crystal	symmetry	case	method	result	measured
LiBiCl4	C2/m	-	PBE+D3(BJ)	electron effective mass m* 0.79 mₑ	-
rutile GeO2	P42/mnm	-1% uniaxial strain along [001]	PBEsol	lowest zone-center optical phonon frequency (negative if imaginary) 144.5 1/cm	-
ZrSnSe₂Te₂	-	atomically thin sheet, uniaxial Δa/a0 = +4.8%, with a the shortest lattice vector	PBE	WF 5.5 eV	-
monoclinic magnesium cadmium calcium oxide (Mg₂CdCaO₄)	Cm, monoclinic	-	PBEsol	electron effective mass m* 0.32 mₑ	-
chlorargyrite (AgCl)	-	+0.8% [001] uniaxial strain	MACE-MPA-0 (machine-learned potential)	volume per atom 22 Å³/atom	unstrained AgCl (Fm-3m): volume 21.33 Å³/atom (diffraction)
tetragonal lithium copper hydride (LiCuH₂)	I4̄2d, tetragonal	-	PBE	formation enthalpy -0.2 eV atom⁻¹	-
Ni2GeSi	Pmc21	+3% uniaxial strain along [001]	PBE	computed bandgap energy 0.0 eV	-
hexagonal-diamond Ge	-	(101̄0) in-plane biaxial strain of -1.6%	PBE0	computed Eg^dir 0.443 eV	-
monoclinic lanthanum tantalum oxide (LaTa₃O₉)	C2/m, monoclinic	-0.8% [001] uniaxial strain	PBEsol	distance from La to its farthest first-shell neighbor 2.790 Å; mean transverse normal strain 0.299 %	-
rhombohedral intermetallic Ni₃Fe	R3̄m, rhombohedral	+1% [112̄0] uniaxial strain	PBEsol	magnetic moment per atom 1.1 μB per atom	unstrained Ni3Fe (Cu3Au type, Pm-3m): saturation moment per atom 1.2 μB (ordered, approximate)
trigonal scandium aluminum nitride (Sc₅AlN₆)	P31m, trigonal	constrained to the Ga₅AlN₆ lattice	PBE	electron effective mass m* 1.02 mₑ	-
tetragonal SbOCl₃	P4₂/mnm, tetragonal	at p = 1.5 GPa	r2SCAN+D3(BJ)	directionally averaged hole effective mass (harmonic mean) 2.256 mₑ	-
monoclinic GeSi₃O₈	C2/m, monoclinic	(100) in-plane biaxial strain of -1%	CHGNet 0.3.0 (machine-learned potential)	volume per atom 8 Å³/atom	-
CaAl2Ge2	P-3m1	-	optB88-vdW	mean density of states in a window of roughly ±0.2 eV centred on EF 0.093 states/eV per atom	-
tetragonal aluminum indium gallium arsenide (AlIn₂GaAs₄)	P4̄2m, tetragonal	-	r2SCAN	electron effective mass m* 0.05 mₑ	-
ScGa3Al2N6	P3m1	at 4 GPa	PET-OMat-S (machine-learned potential)	volume per atom 12 Å³/atom	-